WMoSe2Te2 (space group P3m1)
functional: r2SCAN+rVV10
volume: 23.0 A^3/atom

Ti2TaNbSi2Ge2 (space group Pmm2), 2:2 superlattice
functional: AM05
volume: 15.6 A^3/atom

Ti2Mo2CN3 (space group P3m1)
functional: GGA-PBEsol
volume: 9.8 A^3/atom

CdHgSe2 (space group P3m1), 2:2 superlattice
functional: PET-OMAD-S+D3(BJ) (machine-learned potential)
volume: 27.6 A^3/atom

MoVS2TeSe (space group P3m1), 1:1 superlattice
functional: PBE+D3(BJ)
volume: 18.9 A^3/atom

BaSrHf2O6 (space group P4/mmm)
functional: GGA-PBE
volume: 14.5 A^3/atom

HfMoCN (space group P-3m1), 4:4 superlattice
functional: PET-OMAD-S (machine-learned potential)
volume: 11.1 A^3/atom

HfZrSO (space group P3m1), 1:1 superlattice
functional: MACE-MPA-0+D3(BJ) (machine-learned potential)
volume: 14.7 A^3/atom

AlGaP2 (space group P-4m2), 2:2 superlattice
functional: GGA-PBEsol
volume: 20.3 A^3/atom

InAlN2 (space group Cm)
functional: PET-OMat-S (machine-learned potential)
volume: 13.1 A^3/atom

BaSrTi2O6 (space group Fm-3m), 1:1 superlattice
functional: GGA-PBE
volume: 12.7 A^3/atom

PdPtGeSi (space group Pm), 2:2 superlattice
functional: PET-OMAD-S (machine-learned potential)
volume: 15.4 A^3/atom

Si3GeSn2 (space group I-4m2)
functional: GFN1-xTB (tight binding)
volume: 25.7 A^3/atom

WSeS (space group R3m), 4:4 superlattice
functional: PET-OMat-S+D3(BJ) (machine-learned potential)
volume: 18.8 A^3/atom

AlInGa2N2As2 (space group Pmm2), 2:2 superlattice
functional: GGA-PBE
volume: 18.2 A^3/atom

Au2AlPbO4 (space group P-6m2), 2 + 2 superlattice
functional: GGA-PBE
volume: 14.2 A^3/atom

InGaAl2P4 (space group R3m), 1:1 superlattice
functional: GGA-PBEsol
volume: 21.5 A^3/atom

Cu3TeSe (space group Pm), 2:2 superlattice
functional: GGA-PBEsol
volume: 17.5 A^3/atom

CaMg2Bi2 (space group P-3m1)
functional: r2SCAN meta-GGA
volume: 30.1 A^3/atom
measured: volume 29.76 Å³/atom (diffraction)

KSnP (space group P63mc)
functional: r2SCAN meta-GGA
volume: 29.6 A^3/atom

WGe2 (space group I4/mmm)
functional: GGA-PBE
volume: 15.4 A^3/atom

ScInO3 (space group P-3m1), 2:2 superlattice
functional: GGA-PBEsol
volume: 11.6 A^3/atom

Ta2SnPbS4 (space group P-6m2), 2:2 superlattice
functional: GGA-PBEsol
volume: 20.8 A^3/atom

Mg2ZnCdTe4 (space group P-4m2), 1 + 1 superlattice
functional: PET-MAD-S 1.6+D3(BJ) (machine-learned potential)
volume: 32.0 A^3/atom

rocksalt AlAs
functional: PET-OMAD-S (machine-learned potential)
volume: 18.0 A^3/atom
measured: AlAs (F-43m): volume 22.67 Å³/atom (diffraction)

Sb3AlAs4 (space group Pmm2)
functional: GGA-PBE
volume: 25.4 A^3/atom

SbTe4 (space group P4/mcc)
functional: GGA-PBE
volume: 33.9 A^3/atom

otavite (CdCO3)
functional: GGA-PBEsol
volume: 11.5 A^3/atom
measured: volume 11.39 Å³/atom (diffraction)

SnGeS2 (space group Cmc21)
functional: GGA-PBEsol
volume: 22.2 A^3/atom

ZnCdHg4S2Te4 (space group P3m1), 1:1 superlattice
functional: Stillinger-Weber (force field)
volume: 29.3 A^3/atom

NbMoS4 (space group P-6m2)
functional: PBE+D3(BJ)
volume: 17.9 A^3/atom

Cu2InGaO4 (space group P-6m2), 2:2 superlattice
functional: GGA-PBE
volume: 12.9 A^3/atom